| Compound | Symmetry | Method | Remark | Spin moment of iridium [Bohr magnetons] | expt. |
|---|---|---|---|---|---|
| alpha-lithium iridate | C2/m | LDA | - | 0.24 | ordered moment = 0.4 μB (for Ir, 5.9 K, neutron powder diffraction) |
| post-perovskite calcium iridate | - | optB88-vdW | - | 0.32 | - |
| HoIr | Pm3̄m | revPBE+D3 | 4f moments left out | 0.00 | - |
| Na2IrO3 | C2/m | revPBE | - | 0.45 | ordered moment = 0.22 μB (single crystal, for Ir, single-crystal neutron diffraction) |
| B2 LuIr | Pm3̄m | r²SCAN+rVV10 | - | 0.00 | - |